DFT results

Crystal & Symmetry & Case & Theory & Remark & Magnetization M [μ_B/atom] & experiment \\
\hline
dicobalt boride (Co$_{2}$B) & I4/mcm & on the lattice of Mo2B & DFT-LDA & - & 0.88 & unstrained Co2B (Al2Cu type, I4/mcm): saturation moment per atom 0.507 μB (bulk magnetic measurements) \\
intermetallic V$_{9}$Fe$_{3}$Ga$_{4}$ & Pm & - & GGA-PBE & - & 0.00 & - \\
CaP$_{2}$Cr$_{2}$O$_{8}$ & R$\bar{3}$ & - & r2SCAN meta-GGA & - & 0.61 & - \\
CuTlO$_{2}$ (copper thallium oxide) & R$\bar{3}$m & on the lattice of NaTlO2 & GGA-PBE & - & 0.02 & - \\
TiIrO$_{3}$ (titanium iridium oxide) & R3 & - & DFT-LDA & - & 0.00 & - \\
SrAgFeO$_{3}$ (strontium silver iron oxide) & P2/m & - & GGA-PBE & - & 0.50 & - \\
NiFeP$_{2}$S$_{6}$ & C2 & - & rev-vdW-DF2 & - & 0.20 & - \\
intermetallic TaNb$_{3}$Co$_{8}$ & R3m & +1.6% uniaxial strain along [0001] & DFT-LDA & - & 0.00 & - \\
Mn2TeSe & R-3m & +4.5% shear strain between [11-20] and [0001] & DFT-LDA & - & 0.00 & - \\
manganese sulfate (MnSO$_{4}$) & Cmcm & +1.5% biaxial strain in the (100) plane, other dimensions held & GGA-PBE & - & 0.83 & - \\
vanadium monoxide (VO) & Pm$\bar{3}$m & on the lattice of NbO & r2SCAN meta-GGA & - & 0.16 & - \\
intermetallic MnCoNi$_{2}$ & Pmmm & - & r2SCAN meta-GGA & - & 1.71 & - \\
Sr2RuSnO6 & #87 & at a pressure of 5 GPa & GGA-PBE & - & 0.20 & - \\
L12 Fe$_{3}$Al & - & - & GGA-PBE & - & 1.73 & Fe3Al (Fm-3m): saturation moment per atom 1.3 μB \\
intermetallic MnFe$_{2}$Co & Pmmm & -0.75% uniaxial strain along [100] & GGA-PBE & - & 2.02 & - \\
CoNaS$_{2}$O$_{8}$ & Pnnm & - & r2SCAN meta-GGA & - & 0.00 & - \\
L12 FeNi3 & Pm-3m & - & DFT-LDA & - & 1.16 & saturation moment per atom 1.183 μB (magnetic induction) \\
Hf2Cr3N5 & I4/mmm & - & GGA-PBE & not the ground state & 0.77 & - \\
LiTlCr$_{4}$O$_{9}$ (lithium thallium chromium oxide) & C2/m & - & r2SCAN meta-GGA & - & 0.53 & - \\
CrZrN2Cl & F222 & - & vdW-DF-C09 & - & 0.00 & - \\
chromium(II) bromide (CrBr$_{2}$) & P4$_{2}$/mnm & at 3 GPa & HSE06 hybrid DFT & - & 1.33 & - \\
intermetallic V$_{3}$Fe$_{3}$Co$_{2}$ & P$\bar{4}$m2 & +0.5% biaxial strain in the (001) plane & GGA-PBEsol & - & 1.03 & - \\
barium iron niobate (Ba$_{2}$FeNbO$_{6}$) & P4/mmm & - & WC & not the ground state & 0.41 & - \\
CrBa$_{2}$SeO$_{6}$ & Fm$\bar{3}$m & - & PBE+U & - & 0.38 & - \\